InVO$_{4}$ (space group Pnma) was studied in r²SCANh, where its average volume per atom equals 12 Å³ per atom. Experimentally, InVO4 (Cmcm) has a volume of 13.53 Å³/atom (diffraction).